Computed values

AMSET without the carriers' screening of phonons (r²SCAN's bands fitted to HSE06's, with spin-orbit coupling) predicts that tetragonal AlCdAgTe3 (space group I-42d, No. 122) (temperature: 600, bands: hse06, carriers: electrons, doping: 19) has an AMSET thermopower at n = 10¹⁹ cm⁻³ and T = 600 K of -150 uV/K.
Meep, on r²SCAN gives B2 ScPt (space group Pm-3m) (gap: HSE06, wavelength: 193, period: 100, width: 30, height: 150) a wire-grid extinction ratio (ER) at λ = 193 nm of 20.4 dB and a TM transmittance of the wire-grid polarizer at 193 nm of 35 %.
r²SCAN gives theta-CuAl2 (space group I4/mcm) a compression modulus of 115 GPa. As measured, it has a bulk modulus of 113.4 GPa (4.2 K, ultrasonic pulse-echo).
Boltzmann equation in PET-MAD, on a structure that the potential relaxed and DFT didn't, with Al's mass set to 102.9 predicts that orthorhombic AlLaSe3 (space group Pnma, No. 62) (temperature: 300, grain: 10, mass of: Al, mass: 102.9) has a MLIP-BTE ⟨κl⟩ at 300 K with one element assigned a different mass of 1.48 W/(m·K), a lattice thermal conductivity along the most conductive direction at 300 K from the Boltzmann transport equation (machine-learned potential, atomic mass of one element changed) of 1.73 W/(m·K), a lowest directional κL at 300 K from the phonon Boltzmann transport equation using a machine-learning interatomic potential, with one element's mass modified of 1.32 W/(m·K), a lattice thermal conductivity anisotropy ratio κ_max/κ_min at 300 K (BTE, machine-learned potential, one element's mass changed) of 1.31, a directionally averaged lattice thermal conductivity of the isotopically pure crystal at 300 K from the Boltzmann transport equation using a machine-learned interatomic potential, with a modified mass for one element of 1.49 W/(m·K) and a mean frequency-normalised phonon broadening at 300 K from Boltzmann transport using an ML force field with one element's atomic mass artificially changed of 2.55 %.
r²SCAN gives triclinic Zr3MgLa2Ba2O12 (space group P1, No. 1) a magnetic moment per atom of 0.00 μ_B/atom.
r²SCAN with independent particles and HSE06's gap, at 589 nm gives Dy2SiO5 (space group C2/c) (gap: HSE06, wavelength: 589, thickness: 500) (remark: 4f levels left out) a refractive index n at 589 nm (below the direct band gap) of 1.80 and a refractive-index anisotropy Δn at 589 nm (when below the direct energy gap) of 0.025.
r²SCAN predicts that chalcopyrite copper gallium selenide has an aa component of the lattice thermal conductivity tensor at 300 K (BTE with r2SCAN force constants) of 8.09 W/(m·K), a b-axis lattice thermal conductivity at 300 K from the Boltzmann transport equation with r2SCAN of 8.09 W/(m·K), a phonon thermal conductivity along the c axis at 300 K from r2SCAN Boltzmann transport calculations of 8.73 W/(m·K), a cutoff MFP giving half of the total lattice thermal conductivity at 300 K by the BTE with the r2SCAN meta-GGA of 296.5 nm, an isotopically pure average lattice thermal conductivity at 300 K (r2SCAN, BTE) of 8.37 W/(m·K) and a Γ_4ph/Γ_total of heat-carrying phonons at 300 K (r2SCAN, BTE) of 15.4 %.
HSE gives tetragonal ordered Hf0.75Ti0.25O2 (space group I-42m, No. 121) a calculated minimum direct energy gap of 5.33 eV.